TeO₃ in P2₁/m | HSE06 | calculated bandgap: 2.80 eV [measured: TeO3 (VF3-type rhombohedral (phase I, beta-TeO3), R-3c): band gap 3.25 eV (powder)]
KSiTe₂ in Fmm2 | derived from HSE06, and from the study of doping limits (r2SCAN, against HSE06's band edges) | energy difference between the n-type and p-type doping limits: 0.82 eV
zirconium indium nitride Zr₃₆In₁₈N₁₉ in P3m1 | r2SCAN | shear modulus: 85 GPa | modulus of elasticity in tension: 213 GPa
Ac3CuSiSe7 in P63 | r2SCAN+rVV10 | crystal density: 6.74 g cm⁻³ | energy relative to the most stable decomposition products: -54 meV/atom | cohesive energy (E_coh): 5.01 eV/atom
Hf-Ga-Al compound HfGa₂Al in P4/mmm, (212) facet | r2SCAN | E_vac − EF: 4.17 eV
Y-Ni-Zn compound YNi₂Zn₃ in P6/mmm, (101̄0) facet | RPBE (remark: on (10−10), next to Ni, Y and Zn) | RPBE activation energy for N₂ dissociation from the gas phase: 0.70 eV | RPBE energy barrier for N₂ dissociation from the molecularly adsorbed state: 0.91 eV | N₂ dissociation TS energy (RPBE): 0.70 eV | E_ads(dissociated N₂, adjacent fragments, RPBE): -0.61 eV
Tl₈Ge₅O₁₄ (011̄2) in R3̄c | r2SCAN | surface energy σ: 0.35 J/m²
strontium hafnium titanium nitride SrHf₂TiN₄ in R3̄m | r2SCAN | magnetization M: 0.00 Bohr magnetons per atom
Ag₁₆Cd₇PdGe₈S₃₂ in P1 | r2SCANh (remark: the magnetic order is undecided) | magnetization M: 0.03 Bohr magnetons per atom
YICl₂ in Cmcm | r2SCAN+rVV10 | E_form: -2.31 eV/atom
ordered Sn₀.₁Ge₀.₄Si₀.₅ (100) in I4̄ | r2SCAN (remark: may be polar) | surface energy σ: 1.33 J/m²
CsSc17Hf5Se24S12 in P1 | r2SCAN+rVV10 | volume: 23.7 A^3/atom
titanium phosphide TiP₂ in I4/mcm, (110) facet, slab: large | BEEF-vdW, on RPBE's structures | ΔE_CO* (BEEF-vdW): -0.52 eV
lithium indium vanadium oxide Li₃InV₂O₈ in C2/m | GW (G₀W₀@r2SCAN) | calculated bandgap: 5.58 eV
Y-Ir-Al compound YIrAl₂ in Cmcm, compare: mixture | PBEsol | PBEsol equilibrium volume: 18.60 A^3/atom | PBEsol formation enthalpy ΔHf at 0 K: -0.836 eV/atom
Cu₂₄Ge₇Te in Imm2 | r2SCAN | volume: 12.7 A^3/atom